KIn(TeO3)2 [Pnma, orthorhombic] by GGA-PBE -> computed band gap 2.93 eV
rock-salt TbN by B3LYP (remark: 4f levels left out) -> computed band gap 1.31 eV
SbSBr [Pnma, orthorhombic], geometry from r2SCAN plus rVV10 nonlocal correlation by PBE0 -> computed band gap 3.04 eV [measured: band gap = 2.22 eV]
IrSe2 [Pnma, orthorhombic] by LDA -> computed band gap 0.06 eV [measured: optical gap = 1.0 eV (300 K, direct, approximate)]
spinel CdFe2O4 by AM05 -> computed band gap 0.34 eV [measured: band gap = 2.3 eV (n-type)]
paraelectric CsH2PO4 by r2SCANh -> computed band gap 6.88 eV
alpha-Cs3Sb2Cl9 [P321, trigonal] by rev-vdW-DF2 -> computed band gap 2.29 eV [measured: band gap = 2.96 eV (powder, diffuse reflectance)]
defect stannite HgIn2Te4, geometry from r2SCAN plus rVV10 nonlocal correlation by GLLB-SC -> computed band gap 1.06 eV [measured: band gap = 0.9 eV (defect stannite, single crystal, 300 K, direct, E perpendicular to c, electroreflectance)]
rock-salt SrTe [Fm-3m] by AM05 -> computed band gap 1.66 eV [measured: smallest direct gap = 3.6 eV (optical spectroscopy)]
BaLa2In2Se7 [Pbam, orthorhombic] by GGA-PBEsol -> computed band gap 0.61 eV
Sr-åkermanite (Sr2MgSi2O7) [P-42_1m, tetragonal], single point on the r2SCAN geometry by HISS -> computed band gap 7.25 eV [measured: optical gap = 7.29 eV (powder, 10 K, host exciton peak in synchrotron VUV excitation spectrum)]
dolomite CaMg(CO3)2 by rev-vdW-DF2 -> computed band gap 5.08 eV
In4Te3 [Pnnm, orthorhombic] by rVV10 -> computed band gap 0.07 eV [measured: band gap = 0.46 eV]
CsGdCdSe3 [Cmcm, orthorhombic] by r2SCANh -> computed band gap 3.23 eV [measured: band gap = 2.54 eV (single crystal, (001) face)]
berthierite (FeSb2S4) by HSEsol -> computed band gap 1.82 eV
AgBiP2Se6 [R-3, rhombohedral] by HSEsol -> computed band gap 2.10 eV [measured: band gap = 1.4 eV (powder, 295 K, diffuse reflectance)]
Sr3Ga3TaSi2O14 [P321] by B3LYP -> computed band gap 5.96 eV
LiSrAl3N4 [P-1, triclinic], single point on the r2SCAN geometry by CAM-B3LYP -> computed band gap 7.27 eV [measured: band gap = 4.7 eV]
Na2CdGe2S6 [Cc, monoclinic], single point on the r2SCAN geometry by evGW0 -> computed band gap 4.31 eV
TlTaS3 [Pnma, orthorhombic], single point on the r2SCAN geometry by CAM-B3LYP -> computed band gap 3.65 eV [measured: optical gap = 0.78 eV (at an unstated temperature)]
CdI2-type GeI2 [P-3m1] by RPBE (remark: it relaxed far from the starting structure) -> computed band gap 2.11 eV [measured: band gap = 2.59 eV (optical measurement)]
TeI4 [I41/amd] by SCAN -> computed band gap 1.82 eV
rock-salt RbBr, geometry from r2SCAN plus rVV10 nonlocal correlation by QSGW with the vertex -> computed band gap 7.63 eV [measured: band gap = 7.2 eV]
chalcopyrite MnGeAs2, single point on the r2SCAN geometry by G0W0 from r2SCAN -> computed band gap 1.55 eV
BaY2ZnO5 [Pnma] by LDA -> computed band gap 3.12 eV
BaNd2ZnO5 [I4/mcm] by PBE0 (remark: 4f levels left out) -> computed band gap 5.28 eV
greenockite (CdS), geometry from r2SCAN plus rVV10 nonlocal correlation by DD-r2SCANH with spin-orbit coupling -> computed band gap 2.74 eV [measured: band gap = 2.42 eV]
KTaO3 [Pm-3m, cubic], single point on the r2SCAN geometry by HSE06 with spin-orbit coupling -> computed band gap 3.44 eV [measured: band gap = 3.4 eV]
Ba3Ta2Se9 [P21/c] by LAK -> computed band gap 1.88 eV [measured: band gap = 1.6 eV (monoclinic Ba3TM2Se9 type, powder, 298 K, UV-vis diffuse reflectance)]
diamond cubic Si by optB86b-vdW -> computed band gap 0.62 eV [measured: band gap = 1.14 eV (diamond, 298 K)]
Cd2Re2O7 [Fd-3m] by RPBE -> computed band gap 0.00 eV [measured: band gap = 0 eV (pyrochlore, a metal, no gap)]
orthorhombic GeS [Pnma], on the r2SCAN+rVV10 structure by QSGW with the vertex -> computed band gap 1.94 eV [measured: band gap = 1.65 eV (orthorhombic, direct)]